Relaxed structures from a DFT study of β-Ga2O3 (C2/m) with P on 4.17% of the Ga sites (1.6×10²¹ cm⁻³); periodic array of neutral dopants, site beside 4 O, at the undoped r2SCAN lattice

They can include metastable forms, forms that only their symmetry keeps from distorting, and reference structures, such as a clean host or a free molecule. Many lattices were held, and may come from another functional.

A doped cell (23 Ga, 36 O and 1 P atoms), relaxed in r2SCAN on the undoped crystal's lattice:
60
Lattice="4.7396 4.5596 5.6432 -4.7396 4.5596 -5.6432 -7.5168 4.5596 5.6385" pbc="T T T"
Ga -3.996 4.569 -3.985
O -3.569 4.577 -2.209
Ga -6.855 7.599 -1.652
O -5.833 6.081 -1.403
Ga -3.952 6.033 -1.009
O -2.037 6.067 -0.362
O -2.039 3.04 -0.339
O -8.173 7.599 -0.337
O -4.118 4.547 0.338
O -4.085 7.599 0.266
O -10.221 9.137 0.325
Ga -2.273 1.546 1.036
Ga -2.273 4.534 1.036
Ga -2.173 7.599 1.027
Ga -8.34 6.084 1.059
Ga -8.34 9.115 1.059
O -0.149 1.752 1.449
O -0.149 4.327 1.449
O -6.43 6.089 1.374
O -0.267 7.599 1.358
O -6.43 9.11 1.374
P 0.711 3.04 1.7
Ga -5.447 4.56 1.651
Ga 0.744 6.071 1.659
Ga -5.404 7.599 1.657
O -2.569 3.04 2.204
O -2.504 6.06 2.178
O -8.726 7.599 2.218
O -2.504 9.139 2.178
O -8.68 10.63 2.217
O 1.152 3.04 3.187
O -4.903 4.535 3.404
O 1.171 6.062 3.434
O -4.903 10.663 3.404
O -4.978 7.599 3.48
Ga -2.119 6.084 3.989
Ga -8.209 7.599 3.981
Ga -2.119 9.115 3.989
Ga -8.198 10.634 3.984
O -1.093 4.558 4.241
O -7.204 6.084 4.323
O -1.104 7.599 4.256
O -7.204 9.115 4.323
O -7.197 12.159 4.251
Ga -5.295 6.016 4.529
Ga -5.295 9.183 4.529
Ga 0.788 4.606 4.634
Ga 0.797 7.599 4.563
Ga -5.299 12.159 4.583
O 2.702 4.572 5.281
O -3.476 6.129 5.306
O -3.476 9.07 5.306
O 0.621 6.092 5.982
O -5.481 10.622 5.969
O -5.651 7.599 6.304
Ga -3.576 7.599 6.738
O -1.689 7.599 7.011
Ga -0.708 6.079 7.294
O -3.941 9.129 7.861
Ga -3.458 9.124 9.628

A doped cell (23 Ga, 36 O and 1 P atoms), relaxed in r2SCAN on the undoped crystal's lattice:
60
Lattice="4.7396 4.5596 5.6432 -4.7396 4.5596 -5.6432 -7.5168 4.5596 5.6385" pbc="T T T"
Ga -3.959 4.613 -3.981
O -3.574 4.584 -2.193
Ga -6.767 7.599 -1.762
O -5.831 6.033 -1.265
Ga -3.936 6.035 -0.964
O -2.022 6.069 -0.361
O -8.129 7.599 -0.407
O -2.062 3.04 -0.347
O -4.048 7.599 0.315
O -10.211 9.112 0.335
O -4.137 4.565 0.353
Ga -2.298 1.544 1.028
Ga -2.298 4.536 1.028
Ga -8.312 6.091 1.003
Ga -2.112 7.599 1.04
Ga -8.312 9.107 1.003
O -0.184 1.713 1.432
O -0.184 4.367 1.432
O -6.424 6.094 1.398
O -0.213 7.599 1.395
O -6.424 9.105 1.398
Ga -5.411 7.599 1.637
Ga -5.484 4.545 1.684
Ga 0.781 6.026 1.662
O -2.854 3.04 2.164
O -2.457 6.054 2.18
O -8.705 7.599 2.194
O -2.457 9.145 2.18
O -8.7 10.61 2.194
P -0.145 3.04 2.371
O 1.166 3.04 3.276
O -4.99 4.586 3.442
O -4.851 7.599 3.363
O -4.99 10.612 3.442
O 1.166 6.055 3.45
Ga -8.194 10.631 3.943
Ga -2.104 6.082 3.995
Ga -8.213 7.599 3.971
Ga -2.104 9.116 3.995
O -1.098 7.599 4.236
O -7.237 6.085 4.292
O -7.237 9.114 4.292
O -7.226 12.159 4.267
O -1.091 4.606 4.378
Ga -5.31 6.138 4.615
Ga 0.781 7.599 4.564
Ga -5.31 9.061 4.615
Ga -5.289 12.159 4.575
Ga 0.804 4.604 4.679
O 2.718 4.57 5.282
O -3.406 6.033 5.283
O -3.406 9.165 5.283
O -5.431 7.599 5.879
O 0.602 6.074 5.996
O -5.471 10.646 5.978
Ga -3.714 7.599 6.692
O -1.743 7.599 7.001
Ga -0.745 6.094 7.327
O -3.96 9.148 7.837
Ga -3.454 9.127 9.586

A doped cell (23 Ga, 36 O and 1 P atoms), relaxed in r2SCAN on the undoped crystal's lattice:
60
Lattice="4.7396 4.5596 5.6432 -4.7396 4.5596 -5.6432 -7.5168 4.5596 5.6385" pbc="T T T"
Ga -3.987 4.614 -3.966
O -3.578 4.581 -2.174
Ga -6.815 7.6 -1.629
O -5.852 6.067 -1.3
Ga -3.963 6.03 -0.932
O -2.015 6.065 -0.36
O -8.183 7.599 -0.359
O -2.024 3.04 -0.333
O -10.238 9.123 0.328
O -4.093 4.543 0.396
O -4.036 7.599 0.382
Ga -8.354 6.081 1.015
Ga -2.128 7.6 1.043
Ga -8.354 9.116 1.015
Ga -2.189 1.56 1.066
Ga -2.188 4.52 1.065
O -6.451 6.081 1.378
O -0.218 7.6 1.386
O -6.451 9.115 1.377
O -0.166 1.745 1.516
O -0.162 4.334 1.515
Ga -5.444 7.598 1.595
Ga -5.492 4.541 1.656
Ga 0.753 6.027 1.678
P 0.842 3.038 1.921
O -2.554 3.04 2.239
O -2.414 6.053 2.182
O -8.726 7.598 2.203
O -2.416 9.146 2.182
O -8.727 10.636 2.174
O -4.805 7.598 3.275
O -4.968 4.543 3.411
O -4.967 10.654 3.41
O 0.807 3.039 3.548
O 1.162 6.058 3.469
Ga -8.217 10.631 3.934
Ga -2.078 6.083 3.987
Ga -8.202 7.598 3.969
Ga -2.079 9.116 3.987
O -7.224 9.124 4.25
O -7.241 12.158 4.238
O -1.111 4.573 4.342
O -7.224 6.074 4.252
O -1.078 7.6 4.271
Ga -5.274 6.109 4.495
Ga -5.274 9.088 4.495
Ga 0.818 7.599 4.591
Ga -5.339 12.158 4.603
Ga 0.778 4.607 4.709
O 2.724 4.573 5.283
O -3.402 6.021 5.261
O -3.402 9.178 5.262
O -5.382 7.599 5.663
O 0.647 6.095 6.039
O -5.498 10.635 5.972
Ga -3.705 7.599 6.625
O -1.755 7.598 6.985
Ga -0.751 6.095 7.299
O -3.988 9.121 7.818
Ga -3.477 9.126 9.577
